Calculated properties

Formula  Space group  Case  measured  Theory  Remark  Result
CoPt2PdSi4  Pm  -1% biaxial strain in the (100) plane  -  PET-OMat-S (machine-learned potential)  -  volume 14.2 Å³ per atom
rutile tin dioxide  P42/mnm  +1% (001) biaxial strain  SnO2 (P42/mnm): band gap = 3.7 eV (n-type)  GW (G0W0@PBE)  -  calculated band gap 1.71 eV
Ga3Al3N4P2  Cm  -  -  rev-vdW-DF2  -  calculated band gap 0.00 eV
Ga3InN4  Cm  -  -  PBE  doubtful  static dielectric constant 12.2
AgCu5Cl6  P3m1  under uniaxial strain of +1.5% in the [11-20] direction, other dimensions fixed  -  LDA  -  calculated smallest direct gap 0.342 eV
WMoP3N  Cm  -  -  PBEsol  -  formation energy -0.39 eV per atom
Ba2ZrTiS6  P-3m1  -2.4% (11-20) biaxial strain  -  PBEsol  -  strain normal to the (11-20) plane 1.496 %
perovskite thallium manganese fluoride  -  +0.75% [001] uniaxial strain  unstrained TlMnF3 (cubic perovskite, Pm-3m): density = 6.79 g/cm³  r²SCAN  -  density 6.923 g/cm³; mean distance to the nearest neighbour 2.289 Å; shortest distance from Tl to its first shell of neighbours 2.984 Å; longest distance from Tl to its first shell of neighbours 2.998 Å; mean transverse strain -0.225 %
antiperovskite Ca3SnO  Pm-3m  -0.75% (001) biaxial strain  -  PBE  without LO-TO splitting  highest zone-center phonon frequency 293 cm⁻¹
Pb3GeSn2  P3m1  -  -  SCAN  -  density of states within about 0.2 eV of the Fermi level 0.202 states/eV per atom
Ti3Ta2Co4Cu  P4mm  -  -  MACE-MPA-0 (machine-learned potential)  doubtful: it relaxed to a cell whose proportions differ from the given one's by over 8%  bulk modulus 171 GPa
WMoNbO9  P4mm  -  -  SevenNet-0 (machine-learned potential)  -  volume 15.0 Å³ per atom
Li4RuCo3O8  R-3m  -  -  r²SCAN  -  net magnetic moment 0.81 μB per atom
Sc3InN4  R-3m  -4.5% [0001] uniaxial strain  -  PET-OMAD-S+D3(BJ) (machine-learned potential)  -  energy relative to the unstrained cell 24.37 meV/atom; uniaxial stress, positive in tension -15.36 GPa
SiGe  P1  under 10 GPa  Si0.5Ge0.5 (alloy, amorphous): optical gap = 1.45 eV (film, hydrogenated a-Si,Ge:H, about 50 at.% Ge, glow discharge, Tauc plot)  r²SCAN  -  calculated band gap 0.00 eV
GeGaSbS4  I-4m2  -  -  PBEsol  -  density 4.500 g/cm³; mean distance to the nearest neighbour 2.472 Å; lattice constant a 5.307 Å; lattice constant c 10.28 Å; mean distance from the Ga site to its 6 nearest neighbours 2.563 Å
titanium dioxide-II  -  under uniaxial strain of -1.5% in the [001] direction, other dimensions fixed  TiO2 (Pbcn): band gap = 3.18 eV (powder, nanostructure, valence-loss EELS and UV-VIS diffuse reflectance)  LDA  -  calculated band gap 2.71 eV
CoNiSi2  Pmc21  +1.5% (010) biaxial strain  -  GFN1-xTB (tight binding)  -  volume 13.1 Å³ per atom
HfZrO3Te  -  2D form, uniaxial Δa/a0 = +1%, with a the shortest lattice vector  -  HSE06@PBE  doubtful  ionization potential 5.09 eV
TlNbC2  P63mc  -  -  HSE06@PBE  -  calculated smallest direct gap 0.933 eV
PbPdCo2O4  P2/m  -  -  PBEsol  -  formation energy -0.96 eV per atom
PtCu3Sn4  P2/m  -  -  rVV10  -  calculated band gap 0.00 eV
BiSb3S6  -  2D form  -  LDA  -  ionization potential 5.98 eV
Pb2SnI6  P3m1  +1.5% biaxial strain in the (0001) plane  -  rev-vdW-DF2  -  mean electron effective mass 0.35 electron masses
Sn5Ge7  C2  +1.5% (010) biaxial strain  -  MACE-MPA-0 (machine-learned potential)  -  volume 26.1 Å³ per atom
GaAl2P3  I-4m2  +2% (100) biaxial strain  -  LDA (VWN)  doubtful  mean electron effective mass 0.34 electron masses
tungstenite (tungsten disulfide)  P63/mmc  -  -  rev-vdW-DF2  -  mean electron effective mass 0.53 electron masses
Li6CoPb2  P-62m  -  -  MACE-MPA-0 (machine-learned potential)  -  volume 19.1 Å³ per atom
La3Tl  Pm-3m  -1.2% (001) biaxial strain  unstrained La3Tl (Pm-3m): volume = 33.75 Å³/atom (diffraction)  PBEsol  -  volume 30.4 Å³ per atom
rutile MgF2  P42/mnm  -  -  PET-OMat-S+D3(BJ) (machine-learned potential)  -  energy relative to the Pa-3 structure -50.38 meV/atom
Ti2GaSeS2  C2  +1.2% uniaxial strain along [010]  -  PBE  -  density of states within about 0.2 eV of the Fermi level 0.750 states/eV per atom; energy relative to the unstrained cell 0.591 meV/atom; uniaxial stress, positive in tension 0.785 GPa
Ir2GeSi  Pmn21  -3% uniaxial strain along [100]  -  r²SCAN  -  calculated band gap 0.00 eV